DFT results

When Mg2C3 (C2/m, no. 12) is calculated with HSE06, the ΔHf is 0.2 eV atom⁻¹. In the lab, Mg2C3 (Pnnm) shows a formation enthalpy of 79.5 kJ/mol (quoted from the NIST-JANAF tables).
When SnPtTe(100) surface (Pca21, no. 29) (6.5 Å slab) is calculated with r²SCAN, the calculated bandgap energy is 0.0 eV.
We ran PBEsol on RhCsSe2 (P-3m1, no. 164) and found that its volume per atom is 25 Å³ per atom.
We ran PBEsol on a neutral Ga vacancy in BaZnGa (Pnma) (24-atom cell, from the pure elements) and found that its energy of formation is 1.1 eV.
We ran HSE06 on Zn2La3Sr(101) surface (P4/mmm, no. 123) (10.9 Å slab) (remark: doubtful: it includes the strain energy of another functional's geometry) and found that its γ_surf is 0.8 J m⁻².
When a neutral native Ca interstitial in Ag4CaP2 (Cmmm, no. 65) (35-atom supercell) is calculated with PBEsol, the max. displacement of host atoms is 1.108 angstrom.
When Zn2CdS2Se(11-20) surface (R3m, no. 160) (3.9 Å slab) is calculated with HSE06, the mean nearest-neighbour distance is 2.317 angstrom, the extent of the slab's atomic coordinates along the surface normal is 2.806 angstrom and the smallest interatomic separation is 2.254 angstrom.
When In2SeS (P-6m2) is calculated with SevenNet-l3i5+D3(BJ) (machine-learned potential), the Hill-averaged shear modulus GH is 12.74 GPa, the Young's modulus E in the Hill approximation is 33.99 GPa, the single-crystal elastic constant C11 is 68.40 GPa, the single-crystal elastic constant C12 is 35.39 GPa, the single-crystal elastic constant C13 is 16.31 GPa and the single-crystal elastic constant C33 is 46.30 GPa.
We ran PBEsol+D3 on Cd2NaKSb2(11-20) surface (P-3m1, no. 164) (9.6 Å slab) and found that its E_vac − E_VBM is 3.8 eV.
We ran HISS on a neutral Ti-site vacancy (site 2 of 3) in WTaTi3C5 (R3m, no. 160) (40-atom supercell) and found that its average DOS within approximately ±0.4 eV of the Fermi level is 0.187 states/eV per atom.
We ran HSEsol on Mo3WSe4Te4 (Cm, no. 8) and found that its calculated bandgap energy is 1.2 eV.
When Pb-site Ga (site 2 of 2) in Pb3O4 (Pbam, no. 55) (1/12 substitution) is calculated with optB88-vdW (remark: doubtful: it includes the strain energy of another functional's geometry), the substitution energy is 0.0 eV.
When AgYSe2 (P2/m, no. 10) is calculated with PBEsol, the transverse elastic wave velocity in the polycrystal is 1.849 km/s and the Debye temperature ΘD from the average sound velocity is 210.8 K.
We ran r²SCAN on AlGa4As5(100) surface (Imm2, no. 44) (6.0 Å slab) and found that its calculated bandgap energy is 0.6 eV. When Al0.2Ga0.8As (alloy, F-43m) is measured, the band gap is 1.76 eV (film, low temperature, -400 mV bias, photocurrent onset).
When O-site H (site 1 of 2) in SiO2 (Ibam, no. 72) (1/36 substitution) is calculated with r²SCAN, the net μ_spin per cell is 1 μ_B and the maximum spin magnetic moment on a single atom is 0.135 μ_B.
When Nb2TiGe6 (C222, no. 21) is calculated with HSE06, the ΔHf is -0.4 eV atom⁻¹.
When Sr2Cu (I4/mcm) is calculated with r²SCAN, the lattice parameter a is 7.685 angstrom and the c lattice constant is 7.215 angstrom.
We ran PBEsol on In substituting for Si in Sc3CuZn3Si2 (P31m) (1 in 6) and found that its average DOS within approximately ±0.4 eV of the Fermi level is 0.339 states/eV per atom.
When the (001) surface of V (Pm-3n) (4.1 Å film) is calculated with HSE06, the average DOS within approximately ±0.2 eV of the Fermi level is 0.882 states/eV per atom.
When a neutral Mg-site vacancy (site 4 of 7) in SnNiMg14 (Amm2, no. 38) (32-atom supercell) is calculated with HSE06, the average DOS within approximately ±0.4 eV of the Fermi level is 0.332 states/eV per atom.
We ran MVS on Al3V2(110) surface (P4132, no. 213) (9.4 Å slab) and found that its work function is 4.3 eV.
We ran r²SCAN on cubic antiperovskite SnSr3O (remark: doubtful: the gap is so narrow that the bands may be crossed or inverted) and found that its calculated bandgap energy is 0.0 eV.
When In2Zn2Sc2YLa (P-4m2, no. 115) is calculated with HSE06, the calculated bandgap energy is 0.0 eV.
We ran PBEsol+DMFT on a (100)-oriented film of Al2Ga2Mn3 (around 8 Å in thickness, indices relative to the ordered structure's axes, outermost Al exchanged for In) and found that its calculated bandgap energy is 0.0 eV.